DFT-HSE06 run on (110) Fr₂Se surface (space group Fm-3m, no. 225), 11.9 Å slab finished: surface energy = 0.16 J m-2
DFT-PBEsol run on (11-20) Y₂PTe surface (space group R-3m, no. 166), 4.1 Å slab finished: calculated bandgap energy = 0.00 eV
DFT-HSE06 run on (010) BiGaSe₃ surface (space group P2₁/m, no. 11), 15.6 Å slab (remark: doubtful: the cells may differ in a second way, such as a distortion that only some of them made, so their differences needn't come from the stated change) finished: ionisation energy = 5.62 eV
r²SCAN+rVV10 run on CrRh3 (space group Pm-3m), Fe substituting for Cr, 1 in 8 finished: density of electronic states g(E) within roughly 0.4 eV on either side of the Fermi level = 0.971 states/eV per atom, near-EF spin polarization = 25.05 %, total spin magnetic moment of the cell = 14.68 μB, maximum site-projected spin moment = 3.325 μB
mBEEF run on Zr₂Sn₂FeCo (space group P42₁2, no. 90) finished: density of electronic states g(E) within roughly 0.4 eV on either side of the Fermi level = 0.595 states/eV per atom, near-EF spin polarization = -22.95 %, maximum site-projected spin moment = 1.915 μB
DFT-PBEsol run on Au₃SbBi₂, (100)-oriented film, ~14 Å slab cut parallel to the {11-20} planes of the hexagonal parent structure finished: density of electronic states g(E) within roughly 0.2 eV on either side of the Fermi level = 0.435 states/eV per atom
HSE06+D3(BJ) run on InGeTe (space group R-3m), Sn substituting for In, 1 in 8 finished: calculated energy gap between occupied and unoccupied states = 0.000 eV
DFT-r2SCAN run on BaCuSeF (space group P4/nmm, no. 129) finished: lattice constant a = 4.221 Å, cell length c = 9.172 Å [measured: a = 4.239, c = 9.122 Å]
optB88-vdW run on TiPt2SSe5 (space group P3m1), neutral Se vacancy (site 2 of 5), 36-atom cell finished: density of electronic states g(E) within roughly 0.4 eV on either side of the Fermi level = 0.301 states/eV per atom
DFT-PBEsol run on Cr2Mn3Al (space group P4/mmm), (110) surface, 7.9 Å film (remark: doubtful) finished: average nearest-neighbor distance ⟨dNN⟩ = 2.362 Å, geometric slab thickness excluding atomic radii = 6.552 Å, smallest interatomic separation = 2.288 Å
PBEsol+DMFT run on MgVO₃ (space group Cmcm, no. 63) finished: maximum PM-phase persistent d-shell moment = 1.015 μB, largest instantaneous d-shell moment m_inst = 1.585 μB
r²SCAN+rVV10 run on Nb2Mo3 (space group P4/mmm), neutral Mo vacancy (site 2 of 4), 40-atom cell finished: density of electronic states g(E) within roughly 0.4 eV on either side of the Fermi level = 0.653 states/eV per atom
DFT-PBEsol run on MoCo2Al (space group Fm-3m) finished: minimum optical phonon frequency ω_min at the Γ point (imaginary modes negative) = 202.2 cm-1
MGGAC run on (11-20) Co₃PdNi surface (space group R3m, no. 160), 8.9 Å slab finished: vacuum work function = 4.54 eV
DFT-r2SCAN run on (001) ScCu₂Si surface (space group Cmcm, no. 63), 9.5 Å slab finished: calculated bandgap energy = 0.00 eV
DFT-PBEsol run on Ca₂LaInSeS₃ (space group Pm, no. 6) finished: ΔEf = -1.71 eV/atom
DFT-HSE06 run on (10-10) BaPdO₃ surface (space group P6₃mc, no. 186), 14.7 Å slab finished: electron affinity = 1.66 eV
optB88-vdW run on SnPt4Se10 (space group P-3m1), S substituting for Se (site 5 of 5), 2.5% S (remark: doubtful: differences from other cells or methods may come from unequal k-meshes, smearings or other settings) finished: density of electronic states g(E) within roughly 0.4 eV on either side of the Fermi level = 0.186 states/eV per atom
vdW-DF-C09 run on L1₂-ordered Pt₃Ag finished: density of electronic states g(E) within roughly 0.4 eV on either side of the Fermi level = 0.882 states/eV per atom
DFT-PBEsol run on Rh₂NiGa₃ (space group P4/mmm, no. 123) finished: elastic stiffness constant C33 = 213.2 GPa, elastic stiffness constant C44 = 84.35 GPa, Poisson's ratio νH in the Hill approximation = 0.392, longitudinal sound speed in the polycrystalline material = 5.025 km s⁻¹, transverse wave speed cT in a polycrystalline solid = 2.117 km s⁻¹, Debye temperature from elastic wave velocities = 303.6 K
DFT-HSE06 run on Y₃Au₂Ag₃ (space group P31m, no. 157), neutral interstitial hydrogen, 24-atom supercell finished: density of electronic states g(E) within roughly 0.4 eV on either side of the Fermi level = 0.489 states/eV per atom
DFT (LDA) run on Al2GeS (space group I-42d), (110) surface, 3.9 Å film finished: ionisation energy = 5.24 eV
PET-OMat-S (machine-learned potential) run on Tl2Se5 (space group C2/m) finished: VRH shear modulus G = 7.35 GPa, E_Hill = 19.52 GPa, Poisson's ratio νH in the Hill approximation = 0.328, longitudinal sound speed in the polycrystalline material = 2.106 km s⁻¹, transverse wave speed cT in a polycrystalline solid = 1.066 km s⁻¹, Debye temperature from elastic wave velocities = 115.2 K
DFT-PBEsol run on BaTaSbO₆ (space group P312, no. 149) finished: average ε∞ = 3.848, direction-averaged n(0) = 1.962, ne − no = -0.251
PET-OMat-S (machine-learned potential) run on Ti₄CrGe₃ (space group I4/mcm, no. 140) finished: elastic stiffness constant C44 = 61.39 GPa, Poisson's ratio νH in the Hill approximation = 0.263, longitudinal sound speed in the polycrystalline material = 6.278 km s⁻¹, transverse wave speed cT in a polycrystalline solid = 3.559 km s⁻¹, Debye temperature from elastic wave velocities = 475.7 K
MACE-MPA-0 (machine-learned potential) run on VPt₃S₈ (space group P-3m1, no. 164), substitutional niobium on the platinum site (site 1 of 2), 1/9 substitution (remark: doubtful: it includes the strain energy of another functional's geometry) finished: substitution energy = -1.42 eV
DFT-PBEsol run on TiTa6W5 (space group Immm), neutral Ti-on-W antisite (site 1 of 3), 24-atom cell finished: density of electronic states g(E) within roughly 0.4 eV on either side of the Fermi level = 0.972 states/eV per atom
DFT-PBEsol run on (010) RuCoNi surface (space group Pmm2, no. 25), 5.3 Å slab finished: density of electronic states g(E) within roughly 0.2 eV on either side of the Fermi level = 1.614 states/eV per atom, near-EF spin polarization = -31.48 %, maximum site-projected spin moment = 1.535 μB
DFT-r2SCAN run on Cu₄CoSnSiS₇ (space group P1, no. 1) (remark: not the ground state) finished: directional harmonic mean hole mass ⟨1/mh*⟩⁻¹ = 0.418 m_e, VRH shear modulus G = 34.86 GPa, E_Hill = 91.63 GPa, maximum site-projected spin moment = 2.292 μB, mixing energy relative to Cu₄CoSi₂S₇ and Cu₄CoSn₂S₇ in the C2 structure = 2.834 meV atom⁻¹, Poisson's ratio νH in the Hill approximation = 0.314
DFT (LDA) run on (11-20) Ca₂TeCl₂ surface (space group P-3m1, no. 164), 9.0 Å slab finished: ionisation energy = 4.93 eV
r²SCAN+SOC run on V₁₁Ir (space group C2/m, no. 12), neutral vanadium vacancy (site 2 of 5), 24-atom simulation cell, V-rich chemical potentials (remark: doubtful: it includes the strain energy of another functional's geometry) finished: E_form = 3.09 eV
DFT-r2SCAN run on delta-AuSn, substitutional titanium on the tin site, 6.25% Ti-doped (remark: doubtful: the cells may be in different spin or electronic states, so their differences needn't come from the stated change) finished: average nearest-neighbor distance at the 6-coordinate dopant site = 2.799 Å